Computed values

We ran HSE06 hybrid DFT on rhombohedral magnesium cyanamide (R-3m) and found that its theoretical band gap is 5.13 eV.
We ran PBEsol+DMFT on Ba2CuO3 (Immm) (-1% uniaxial strain along [001]) and found that its theoretical band gap is 0.00 eV.
When tetragonal PbGe3 (P-4m2) (in the unit cell of SnGe3) is calculated with HSE06 hybrid DFT, the theoretical band gap is 0.00 eV.
We ran rev-vdW-DF2 on rock-salt BaTe (Fm-3m) (-1.5% biaxial strain in the (110) plane) and found that its theoretical band gap is 1.43 eV.
When AgAlSnS4 (I-4) is calculated with HSE12s, the theoretical band gap is 2.90 eV.
When Ga4P2AsSb (P3m1) is calculated with SG4, the theoretical band gap is 0.00 eV.
When moncheite (platinum ditelluride) (-2.4% (0001) biaxial strain, out-of-plane dimension fixed) is calculated with r2SCAN meta-GGA, the theoretical band gap is 0.00 eV. In experiments on PtTe2 (1T monolayer, P-3m1), the band gap is 0.51 eV (monolayer, film, scanning tunneling spectroscopy).
When V2MoO8 (Cmm2) (-2.25% uniaxial strain along [010], other dimensions held) is calculated with HSE06 hybrid DFT, the theoretical band gap is 2.26 eV.